Calculations on a neutral Si-on-W antisite (next to 2 Ge and 8 Si) in W2Si3Ge [Amm2] (36-atom cell) with r2SCAN meta-GGA yield a density of states within about 0.4 eV of the Fermi level of 0.218 states/eV per atom. In experiments on SiO2 (amorphous), the ionisation energy is 9.4 eV. Calculations on the α-quartz silicon(IV) oxide (0001) surface [P3_221] (7.3 Å film) with r2SCAN meta-GGA yield an ionization energy of 8.8 eV. Calculations on N-site C in a sheet of BBr2NY2 (1 in 4) with vdW-DF-cx (remark: doubtful: it includes the strain energy of another functional's geometry) yield a substitution energy of 2.3 eV. Experimentally, NiWO4 (P2/c) has an ordered moment of 2.25 μB (for Ni, by neutron diffraction, on a single crystal). With DFT (PBEsol), we obtain for wolframite-type nickel tungsten oxide (remark: not the ground state) a largest spin moment on one atom of 1.499 μB. Calculations on the ordered Mg0.5Cd0.5Se (110) surface [I-42d] (17.0 Å film) with PBE0@PBE yield a calculated smallest direct gap of 3.391 eV. Experiment gives Ba2O6TiZr (alloy, Pm-3m) a band gap of 3.3 eV (diffuse reflectance). Calculations on Ba2O6TiZr [Fm-3m] with PBE+U yield a calculated widest gap near the Fermi level of 2.552 eV and a calculated gap between filled and empty levels of 2.552 eV. With DFT (PBEsol), we obtain for Bi substituting for S in wurtzite CdS [P63mc] (1 in 18) (remark: doubtful: the moment doesn't fit the electron count, so bands are partly filled on this k-mesh) a net spin moment of the cell of 0.896 μB and a largest spin moment on one atom of 0.237 μB. Calculations on the AgAu (11-20) surface [R-3m] (5.7 Å film) with vdW-DF yield a surface energy of 1.0 J/m². With DFT-LDA, we obtain for the ordered Cd0.5Hg0.5Te (11-20) surface [P3m1] (6.9 Å film) an electron affinity of 4.2 eV. With PBE+D3(BJ), we obtain for GeN2OSi [Cc] an energy of mixing from Ge2N2O and Si2N2O in the Imm2 structure of 5.868 meV/atom. Calculations on the (110) surface of GeSiO4 [I41md] (4.3 Å film) with HSE06 hybrid DFT yield an electron affinity of 4.9 eV. Calculations on a 2D sheet of AsPS3 [P2_1/c] (2 layers) with HSE06@PBE yield a calculated smallest direct gap of 3.059 eV. With HSE06@PBE, we obtain for the (010) surface of yttrium orthotantalate (YTaO4) [P2_1/c] (7.4 Å film) an ionization energy of 8.6 eV. With MACE-MPA-0 (machine-learned potential), we obtain for Cl2ScY [P2/m] (remark: doubtful: it includes the strain energy of another functional's geometry) a formation energy of -1.5 eV per atom. With DFT-LDA, we obtain for the CoFeReTi (110) surface [P4mm] (8.3 Å film) (remark: doubtful) a magnetic moment of 0.2 μB per atom. Calculations on the As2Si4V3 (001) surface [C222] (6.4 Å film) with DFT (PBEsol) yield a mean distance to the nearest neighbour of 2.444 Å, a distance between the film's outermost nuclei of 4.565 Å and a shortest distance between two atoms of 2.409 Å. With DFT (PBE), we obtain for the germanium-I (110) surface (8.0 Å film, hydrogen-capped) a surface energy relative to the bulk and H2 molecules of 0.377 J/m². With PET-OMAD-S (machine-learned potential), we obtain for GePdPtSi [Pmc2_1] a formation energy of -0.6 eV per atom. With WC, we obtain for the (101) surface of MnFe [P4/mmm] (9.9 Å film) (remark: doubtful: it includes the strain energy of another functional's geometry) a surface energy of 3.0 J/m². With DFT (PBE), we obtain for a (10-11)-cut slab of lithium metaniobate (LiNbO3) (about 9 Å thick) an electron affinity of 3.6 eV. With PBE+D3(BJ), we obtain for a sheet of Sb4Se3Te3 [Pm] (2 layers) a cleavage energy of 0.4 J/m². Measurements on ZnS (phase not stated) find an ionisation energy of 7.5 eV (photothreshold). Calculations on the wurtzite zinc(II) sulfide (11-20) surface [P6_3mc] (3.8 Å film) with r²SCAN+rVV10 yield an ionization energy of 6.6 eV. Calculations on the Al2As2GaP (11-20) surface [P3m1] (4.0 Å film) with HSE06@PBE yield a calculated band gap of 2.6 eV. With HSE06 hybrid DFT, we obtain for the Cd2HgS2Se (11-20) surface [P3m1] (6.4 Å film) a calculated smallest direct gap of 2.190 eV. With DFT (PBE), we obtain for Zr-site Ga in Se2Te2WZr [P3m1] (1 in 4) (remark: doubtful: it includes the strain energy of another functional's geometry) a substitution energy of 1.9 eV. Calculations on N substituting for O (next to 2 Ge and 1 Sn) in ZrSnGeSiO8 [Pm] (6.25% N) with DFT (PBEsol) yield a net spin moment of the cell of 1 μB and a largest spin moment on one atom of 0.625 μB. Calculations on the (001) surface of hafnium digermanide (HfGe2) [Cmcm] (9.3 Å film) with r2SCAN meta-GGA (remark: doubtful: it includes the strain energy of another functional's geometry) yield a surface energy of 1.2 J/m². Calculations on C3GeSi3Sn [P3m1] with DFT (PBEsol) yield a lattice constant a of 3.356 Å and a lattice constant c of 11.43 Å. With DFT-LDA, we obtain for FeNiPd [Imm2] a calculated band gap of 0.0 eV. With DFT (PBE), we obtain for barium zirconium oxide (BaZrO3) [I4/mcm] a lattice constant a of 5.990 Å and a lattice constant c of 8.472 Å. With PET-OMat-S (machine-learned potential), we obtain for the CoFe2Mn (010) surface [Imm2] (4.0 Å film) a surface energy of 2.4 J/m². Calculations on Sc4InN5 [I4/m] with PET-OMat-S (machine-learned potential) yield a formation energy of -1.5 eV per atom.